First-principles data

With r²SCAN, for the best-conducting or the mean polarisation, we obtain for Ca11Bi2O11 in I4/mmm an energy of the lowest-lying plasmon mode for the most conducting or the mean polarization of 2.57 eV. With r²SCAN+rVV10, we obtain for molybdenum diselenide (MoSe2) in P-6m2 a formation enthalpy of -0.8 eV atom⁻¹. In the lab, MoSe2 (P63/mmc) shows a formation enthalpy of -234.2 kJ/mol (powder, 298.15 K, fluorine-combustion calorimetry). Calculations on the (130) CsRbMgHg2Te4 surface in Ima2 with r²SCAN+rVV10 (remark: perhaps lowered by a distortion) yield a surface energy of 0.2 J/m2. With r²SCAN+DMFT at 600 K with a fixed double counting, paramagnetic, from the conductivity under 0.5 eV, we obtain for Pr2Co2Al in C2/c (double counting: fixed, bands: r2scan, kelvin: 600, wavelength: 5000) a DMFT plasma frequency from the optical conductivity below 0.5 eV of 3.87 eV.